In the lab, In0.5Al0.5P (zincblende random alloy, F-43m) shows a smallest direct gap of 2.6 eV (film, low-temperature optical absorption). HSEsol gives AlInP2 [I-42d] a theoretical band gap of 2.2 eV. revTPSS predicts that orthorhombic perovskite GaLaO3 has a C33 of 312 GPa, a C44 of 94.3 GPa and a C66 of 86.3 GPa. r2SCAN meta-GGA gives Ga5Ba4LiSe12 [P-421c] a ΔE_f of -1.4 eV atom⁻¹. r2SCAN+D3 predicts that FeLiPO4 [Pnma] (remark: D3 may have made this false) has a theoretical band gap of 1.4 eV. In the lab, MoN (P63mc) shows a = 5.725, c = 5.608 Å (hexagonal, superstructure cell with doubled axes). HSE06+D3 gives delta-MoN [P63mc] an a-axis lattice constant of 5.634 Å and a c-axis lattice parameter of 5.568 Å. Experiment gives LiBr (Fm-3m) a shear modulus of 15.06 GPa (rock salt, 295 K, Hill average of single-crystal elastic constants, ultrasonic pulse), a Young's modulus of 37.67 GPa (NaCl structure, polycrystal, 298 K, Voigt-Reuss-Hill average of single-crystal constants, from single-crystal elastic constants), a Poisson's ratio of 0.256 (298 K, isotropic value quoted from compiled elastic data), a C11 of 39.4 GPa (single crystal, 298 K) and a C12 of 18.7 GPa (NaCl structure, single crystal, 298 K, adiabatic, ultrasonic). HSE06 hybrid DFT gives rock-salt LiBr an orientation-averaged shear modulus G of 17.1 GPa, an effective isotropic Young modulus Y of 42.3 GPa, a Poisson's ratio (polycrystalline average) of 0.235, a C11 of 44.0 GPa, a C12 of 17.9 GPa and a C13 of 17.9 GPa. BLYP gives YNiAl2 [Cmcm] a volume per atom of 19 Å^3/atom. As measured, Nd2Te3 (Pnma) has a volume of 31.72 Å³/atom (153 K, diffraction). PBE+D3 gives Nd2Te3 [Pnma] a volume per atom of 32 Å^3/atom. AM05 predicts that Pb2Nb2O15Se4 [C2/c] has an a-axis lattice constant of 26.768 Å, a length of lattice vector b of 7.138 Å, a c-axis lattice parameter of 7.730 Å and a ∠(a, c) of 94.23 °. When SnCdP2 (I-42d) is measured, the band gap is 1.2 eV. r2SCAN+rVV10, corrected for spin-orbit coupling gives chalcopyrite SnCdP2 a theoretical minimum direct band gap of 0.81 eV. In experiments on MnAs (P63/mmc), the ordered moment is 3.3 μB (for Mn, at 4 K, by neutron diffraction) and the ordered moment is 0.23 μB (NiAs type, for As, antiparallel to Mn moment, ferromagnetic state, neutron diffraction). vdW-DF3-opt2 gives α-MnAs a spin moment at the Mn site of 2.53 μ_B and a spin moment at the As site of 0.09 μ_B. optB86b-vdW gives Fe5Tb3O12 garnet an orientation-averaged shear modulus G of 69.0 GPa, an effective isotropic Young modulus Y of 181 GPa, a Poisson's ratio (polycrystalline average) of 0.310, a C11 of 253 GPa, a C12 of 112 GPa and a C13 of 112 GPa. In the lab, CaBr2 (Pnnm) shows a formation enthalpy of -682.8 kJ/mol. optB86b-vdW gives orthorhombic CaBr2 a ΔE_f of -2.1 eV atom⁻¹. When Ti2O3 (R-3c) is measured, the bulk modulus is 207.6 GPa (adiabatic). r2SCAN+U gives corundum-type Ti2O3 a bulk elastic modulus of 180 GPa. Experiment gives V2O3 (R-3c) a shear modulus of 80.18 GPa (α-Al2O3 type (trigonal), single crystal, 273 K, Hill average, ultrasonic pulse) and a Poisson's ratio of 0.294 (α-Al2O3 type (trigonal), single crystal, 298 K, Hill average, ultrasonic pulse). r2SCAN+U predicts that corundum-type V2O3 [R-3c] has an orientation-averaged shear modulus G of 97.6 GPa, an effective isotropic Young modulus Y of 255 GPa and a Poisson's ratio (polycrystalline average) of 0.304. As measured, Sn4Ni3 (C2/m) has a = 12.214, b = 4.06, c = 5.219 Å (diffraction, on the paper's own axes). LAK predicts that Sn4Ni3 [C2/m] has an a-axis lattice constant of 12.413 Å, a length of lattice vector b of 4.153 Å, a c-axis lattice parameter of 5.292 Å and a ∠(a, c) of 105.14 °. When As2O5 (P212121) is measured, the volume is 12.07 Å³/atom (diffraction). r2SCAN+D3 gives orthorhombic As2O5 a volume per atom of 12 Å^3/atom. r2SCAN+D3 predicts that Al2CuO4 spinel has a theoretical band gap of 0.5 eV. r2SCAN0 predicts that Pd2EuSi2 [I4/mmm] (remark: in its own antiferromagnetic order) has a net magnetization of 0.0 μ_B/atom. HSE06 hybrid DFT gives orthorhombic KCN [Pmmn] an orientation-averaged shear modulus G of 5.82 GPa, an effective isotropic Young modulus Y of 15.6 GPa and a Poisson's ratio (polycrystalline average) of 0.338. Measurements on KSb5S8 (Pc) find an optical gap of 1.82 eV (crystalline). r2SCAN+rVV10 with independent particles and HSE06's gap, where absorption reaches 1 per μm predicts that KSb5S8 [Pc] (structure relaxed with r2SCAN+rVV10) has a theoretical optical band gap of 2.25 eV. r2SCAN meta-GGA gives delafossite CrCuO2 an E_coh of 5.02 eV atom⁻¹. When HgGdCsSe3 (Cmcm) is measured, the volume is 31.44 Å³/atom (153 K, diffraction). r2SCAN+D4 predicts that HgGdCsSe3 [Cmcm] has a volume per atom of 32 Å^3/atom. Experimentally, Eu3Fe5O12 (Ia-3d) has a C44 of 76.2 GPa (ultrasonic velocities). PBE0 predicts that Eu3Fe5O12 [Ia-3d] has a C33 of 268 GPa, a C44 of 75.5 GPa and a C66 of 75.5 GPa. B3LYP predicts that orthorhombic K2SO4 has a theoretical minimum direct band gap of 7.24 eV. In the lab, Ta2C (P-3m1) shows a volume of 13.77 Å³/atom (293 K, diffraction). revTPSS predicts that α-Ta2C [P-3m1] has a volume per atom of 14 Å^3/atom. vdW-DF2 predicts that C15 Al2Yb has a volume per atom of 21 Å^3/atom. As measured, BaMgF4 (Cmc21) has a shear modulus of 33.18 GPa (orthorhombic, 293 K, Hill average of single-crystal constants, ultrasonic pulse) and a Poisson's ratio of 0.269 (orthorhombic, 293 K, Hill average of measured single-crystal constants, ultrasonic pulse). revPBE predicts that BaMgF4 [Cmc21] has an orientation-averaged shear modulus G of 25.3 GPa, an effective isotropic Young modulus Y of 65.2 GPa, a Poisson's ratio (polycrystalline average) of 0.289, a C11 of 110 GPa, a C12 of 29.4 GPa and a C13 of 55.4 GPa. AM05 predicts that hexagonal Laves phase Ru2Gd has a volume per atom of 17 Å^3/atom. r2SCAN meta-GGA predicts that beta-Nb3Br8 (remark: with PBEsol+U's ε∞) has a maximum Gamma-point phonon wavenumber with the LO-TO correction of 303 cm⁻¹. revPBE gives InSb2Se4Br [C2/m] (remark: it relaxed far from the starting structure) a ΔE_f of -0.4 eV atom⁻¹. When BaO (Fm-3m) is measured, the bulk modulus is 72 GPa (powder). r2SCAN+D4 predicts that NaCl-type BaO has a bulk elastic modulus of 77 GPa.